Calculated properties

Crystal; Space group; Case; Theory; Remark; Result; experimental value
NaBiO2; R-3m; -; SevenNet-0+D3(BJ) (machine-learned potential); -; average volume per atom 15 Å³ per atom; NaBiO2 (C2/c): volume 15.60 Å³/atom (diffraction)
Cd3 Se1 Te2; Imm2; biaxial ε_∥ = +0.75%, (010) plane; WC; -; average electron effective mass 0.05 m₀; -
Ga3 In1 O6; R3; biaxial ε_∥ = +2%, (0001) plane; GFN1-xTB (tight binding); -; mean in-plane stress (negative in compression) 4.945 GPa; -
K2TaNbO6; Fm-3m; at 2.5 GPa; DFT-LDA; -; average volume per atom 12 Å³ per atom; -
ZrSe2; P-3m1; at 2 GPa; GFN1-xTB (tight binding); doubtful: it relaxed to a cell whose proportions differ from the given one's by over 8%; calculated E_gap 0.0 eV; ZrSe2 (1T, P-3m1) at ambient pressure: band gap 1.1 eV
Mo1 N2 Zr1; P-3m1; -; GGA-PBE; -; "electronic DOS in a window of about ±0.2 eV centered on the Fermi energy 0.313 states/eV per atom; Fermi-surface average of v_F 3.632 10⁵ m/s"; -
Ni1 Si1; P4/mmm; -; PET-OMat-S (machine-learned potential); -; average volume per atom 11 Å³ per atom; Ni1 Si1 (Pnma): volume 12.15 Å³/atom (diffraction)
La3 Ni1 O6; Cmc2_1; -; PBE+U; -; E_form -3.1 eV atom⁻¹; -
In2AlP2Sb; I-4m2; -; GGA-PBE; -; "stiffness matrix element C33 77.72 GPa; stiffness matrix element C44 34.29 GPa; ν_H 0.283; Vickers hardness predicted by an empirical model 4.302 GPa; polycrystalline longitudinal sound velocity 4.582 km s⁻¹; polycrystalline shear wave velocity 2.522 km s⁻¹"; -
N1 Zr3; P6_322; -; DFT-LDA; -; electronic DOS in a window of about ±0.2 eV centered on the Fermi energy 0.733 states/eV per atom; -
In2 O6 Pb3; I4/mmm; -; r2SCAN meta-GGA; -; hole effective mass (harmonic mean over directions) 1.383 m₀; -
3C-SiC; F-43m; +2% strain along the [001] axis, no transverse cell relaxation; HSE06@PBE; -; calculated direct gap E_g,dir 5.711 eV; unstrained SiC (cubic, F-43m): smallest direct gap 6.0 eV (300 K)